SrSbI [P4/nmm] by r²SCAN+rVV10 => lowest principal plasma energy 0.19 eV, fraction of incident solar radiation absorbed by a flat surface 47 %, LSPR quality factor −ε′/ε″ (λ = 633 nm) 0.20, reflectance at 633 nm 62 %
SnICl [Pnma] by HSE06+D3 => formation energy from the elements -0.86 eV atom⁻¹
SrY₂Se₄ [P2/m] by r²SCAN+rVV10, averaged at 300 K => average effective mass of holes 0.83 m0
PtBe5 [F-43m] by r2SCAN meta-GGA => crystallographic density D_x 7.53 g/cm^3, energy relative to the most stable decomposition products -144 meV atom⁻¹, E_coh per atom 4.60 eV atom⁻¹
SrNiP [P6₃/mmc] by r2SCAN meta-GGA => electrical resistivity due to phonon scattering at 300 K along the least resistive direction 13.16 μΩ cm, ratio of the resistivity along the least conductive direction to that along the most conductive 61.51, phonon-limited resistivity at 77 K from the Ziman formula (r2SCAN) 2.56 μΩ cm, r2SCAN phonon-limited TCR at 300 K 0.38 % per K, Drude mean free time of electrons at 300 K from the r2SCAN functional 13.0 fs, Drude plasma frequency calculated with r2SCAN 4.39 eV
YNiSi [P6₃/mmc] by r²SCAN, from the optical spectrum => intraband plasma energy ħω_p 5.05 eV
Rb₂CaSiO₄ [I-4] by DFT-LDA => computed energy band gap 3.66 eV
Pd₂O₃F₂ [C2/m], temperature: 300 by Boltzmann equation in r²SCAN => κ_l,avg (300 K, phonon BTE, r2SCAN) 28.81 W/mK, r2SCAN BTE coherent share of κ_lat at 300 K 0.0 %
RbSe [P-62m] by r²SCAN, of the electrons alone => linear birefringence 0.283, index of refraction (n) 1.814
CuPSe [Cmc21] by r2SCAN meta-GGA => energy relative to the most stable decomposition products 21 meV atom⁻¹
RbTa₂O₂Cl₄ [Pmm2] by r²SCAN+rVV10 => lowest principal plasma energy 0.08 eV, fraction of incident solar radiation absorbed by a flat surface 69 %, LSPR quality factor −ε′/ε″ (λ = 633 nm) 0.00, reflectance at 633 nm 37 %
K₃Si₃B₂O₁₀Cl [C2], gap: G0W0 by the Bethe-Salpeter equation (on r²SCAN's bands, from G0W0's gap) => computed excitation energy of the lowest bright exciton (using the G0W0 quasiparticle gap) 7.46 eV
Ba2NbO3F2 [I4mm] by r²SCAN+rVV10 => formation energy from the elements -3.38 eV atom⁻¹
CaBrCl [Pmn2₁] by r²SCAN+rVV10 => atomic volume 29.6 Å³/atom
Cs3AsO4 [Cm] by r2SCAN meta-GGA => crystallographic density D_x 4.65 g/cm^3, E_coh per atom 3.86 eV atom⁻¹
HgCr2O4 [Fd-3m] by r²SCAN+U => crystallographic density D_x 7.44 g/cm^3, energy relative to the most stable decomposition products 9 meV atom⁻¹; vs experimental value: density 7540 kg/m³, or 7.54 g/cm³ (cubic F)
YZn₂ [Imma] by GGA-PBEsol => electrical resistivity due to phonon scattering at 300 K along the least resistive direction 26.30 μΩ cm, ratio of the resistivity along the least conductive direction to that along the most conductive 1.49, ρ_ph(77 K) from Ziman's resistivity formula 6.18 μΩ cm, temperature coefficient of resistivity (TCR) due to electron-phonon scattering at 300 K 0.35 % per K, Drude scattering time τ at 300 K 8.7 fs, plasma frequency (PBEsol) 4.10 eV
ordered Zr₀.₅Ti₀.₅O₂ [Pc] by r2SCAN meta-GGA (remark: without LO-TO splitting) => highest optical phonon frequency at Γ 862 cm-1; vs experimental value: Zr0.5Ti0.5O2 (zirconium titanate, Zr/Ti disordered, Pbcn): highest zone-centre phonon 790 cm⁻¹ (powder, Raman spectroscopy)
MgZr₃P₄ [Pm-3m] by r2SCAN meta-GGA => ρ(300 K) for 8 nm × 8 nm wire from r2SCAN 41.6 μΩ cm
CsCu₂ICl₂ [P2₁/m] by HSE06 hybrid DFT => computed E_g (direct) 3.59 eV
LiGa₃ [Pm-3m] by phonons alone in r²SCAN, at 300 K => electron mean free path λ at 300 K (r2SCAN) 10.4 nm
Ba2MgSi2O7 [C2/c] by r²SCAN, at 300 K with vibrations => r2SCAN volume at 300 K including vibrational effects 15.11 Å³/atom
BaGeSi [P3m1] by isotropic Eliashberg theory in PBEsol => superconducting transition temperature from isotropic Eliashberg theory 0.0 K
Sr₂SnSe₃ [Pnma] by r²SCAN+rVV10 => atomic volume 29.7 Å³/atom